Calculated properties

* SnHfO3 (tin hafnium oxide) [R3m, No. 160]: DFT-PBEsol B0 129 GPa
* HgO2 (mercury peroxide) [Pa-3, No. 205], under 15 GPa pressure: DFT (LDA) mean density of states in a window of roughly ±0.4 eV centred on EF 0.231 states/eV per atom
* KAuO2 [Cmcm]: DFT-PBEsol mean atomic volume 19 Å^3/atom [expt.: KAuO2 (Pmmm): volume = 15.75 Å³/atom (diffraction)]
* Cu3S2 (copper sulfide) [R32, No. 155]: HISS calculated band-gap energy 0.0 eV
* Co-Mo compound CoMo3 [Immm, No. 71], -0.5% [001] uniaxial strain: EAM (force field) (remark: without LO-TO splitting) maximum zone-center phonon frequency (no LO-TO splitting) 271 cm-1
* La4Sc [R-3m], at 0.5 GPa: PET-MAD-S 1.6 (machine-learned potential) (remark: without LO-TO splitting) maximum zone-center phonon frequency (no LO-TO splitting) 127 cm-1
* Y-Hf-Cu compound YHfCu [P4/nmm, No. 129]: DFT-PBEsol shear modulus (VRH average) 34.80 GPa, modulus of elasticity (Hill average) 91.69 GPa, C11 122.5 GPa, C12 47.07 GPa, C13 69.40 GPa, C33 148.6 GPa
* CrTe2 (chromium ditelluride) [Pa-3, No. 205]: r2SCAN+rVV10 mean density of states in a window of roughly ±0.4 eV centred on EF 0.647 states/eV per atom, spin polarization around the Fermi energy 7.12 %, highest spin magnetic moment among all atomic sites 3.369 Bohr magnetons
* MgZn2O3 [Immm]: hybrid DFT (HSE06) calculated smallest direct gap 4.139 eV [expt.: MgZn2O3 (alloy, P63mc): band gap = 3.99 eV (film, optical transmission)]
* CdHg5Se2Te4 [Cm, No. 8], under 2 GPa pressure: Stillinger-Weber (force field) lowest optical-branch frequency at the BZ center (negative for an imaginary mode) 36.45 cm-1
* ZnCdCu4O6 (zinc cadmium copper oxide) [Pmm2, No. 25]: DFT (r2SCAN) B0 97 GPa
* Hg4Se3Te [R3m, No. 160], +2.4% equibiaxial strain in (11-20): DFT (LDA) E_strained − E_unstrained 7.908 meV/atom, mean in-plane stress σ∥ (positive = tensile) 1.818 GPa
* RbNaTeCl6 [P312, No. 149], -3.6% [1-100] uniaxial strain: DFT-PBEsol lowest optical-branch frequency at the BZ center (negative for an imaginary mode) 18.04 cm-1, direction-averaged optical dielectric constant 2.903, mean long-wavelength refractive index 1.704
* Ni-Ag compound NiAg3 [C2/m, No. 12]: PBEsol+DMFT long-time d-shell moment in the paramagnet (maximum over sites) 0.444 Bohr magnetons, maximum equal-time d-shell moment 1.020 Bohr magnetons, quasiparticle mass renormalization 2.502
* Y2CN2O2 [P-3m1], -1.5% biaxial strain in the (0001) plane: GLLB-SC calculated band-gap energy 7.3 eV
* Cs2SnCl4I2 [I4/mmm]: DFT-PBEsol C33 12.00 GPa, C44 6.34 GPa, highest Γ-point phonon frequency of the simulation cell 274.4 cm-1, VRH Poisson's ratio 0.295, vL (polycrystal) 2.106 km/s, vt (polycrystal) 1.135 km/s
* Zr-Ag-Cu-Sn compound ZrAgCuSn [F-43m, No. 216]: hybrid DFT (HSE06) lowest optical-branch frequency at the BZ center (negative for an imaginary mode) 112.6 cm-1
* CdSnSiO5 [C2/c, No. 15]: PBEsol+D3 calculated smallest direct gap 2.446 eV
* BeAl2Te3Se [P1, No. 1]: DFT (r2SCAN) cell length a 5.763 Å, b lattice parameter 5.777 Å, lattice parameter c 7.041 Å, ρ 4.527 g/cm3, mean nearest-neighbour (NN) spacing 2.411 Å, shortest Te–neighbor distance in the first coordination shell 2.473 Å
* Mn-Pd compound MnPd5 [P4/mmm, No. 123]: MACE-MPA-0 (machine-learned potential) (remark: not the ground state) B0 143 GPa
* Al3PAsSb [C222, No. 21], uniaxial [010] strain of -3%, laterally clamped: DFT (r2SCAN) E_strained − E_unstrained 7.499 meV/atom, uniaxial stress (+ tensile, − compressive) -3.343 GPa
* Hg4BeSe4Te [Imm2, No. 44]: DFT (r2SCAN) (remark: without LO-TO splitting) maximum zone-center phonon frequency (no LO-TO splitting) 435 cm-1
* Ba6MgZnSe8 (barium magnesium zinc selenide) [R32, No. 155]: DFT-PBEsol mean atomic volume 32 Å^3/atom
* Y4AsP2Se [P2/m, No. 10]: hybrid DFT (HSE06) (remark: without LO-TO splitting) maximum zone-center phonon frequency (no LO-TO splitting) 308 cm-1
* Ti-Cu compound TiCu3 [Pm-3m, No. 221], in the TiPd3 lattice: DFT (r2SCAN) magnetic moment per atom 0.5 Bohr magnetons per atom
* SnGeHgO2Cl2 [Cm, No. 8]: DFT-PBEsol mh* (harmonic average over directions) 1.266 m0
* ScGaN2 (scandium gallium nitride) [P2/m, No. 10], -1.2% equibiaxial strain in (100): DFT-PBEsol mean atomic volume 10 Å^3/atom
* In4AlPAs4 [Imm2, No. 44]: HISS calculated band-gap energy 1.3 eV
* La4Ti3O12 (lanthanum titanium oxide) [R-3, No. 148], +2.4% equibiaxial strain in (11-20): PET-OMat-S (machine-learned potential) mean atomic volume 13 Å^3/atom [expt.: unstrained La4Ti3O12 (R-3): volume = 12.33 Å³/atom (diffraction)]
* BaAgZn2Ga [Imm2], at 1 GPa: HSEsol+SOC mean atomic volume 22 Å^3/atom
* La2Pd2SnAs (lanthanum palladium tin arsenide) [P-6m2, No. 187], under 2 GPa pressure: r2SCAN+SOC mean atomic volume 24 Å^3/atom
* Cu2MgSiO4 [C2/m, No. 12]: hybrid DFT (HSE06) calculated smallest direct gap 3.116 eV, shear modulus (VRH average) 73.65 GPa, modulus of elasticity (Hill average) 191.4 GPa, VRH Poisson's ratio 0.299, vL (polycrystal) 7.199 km/s, vt (polycrystal) 3.853 km/s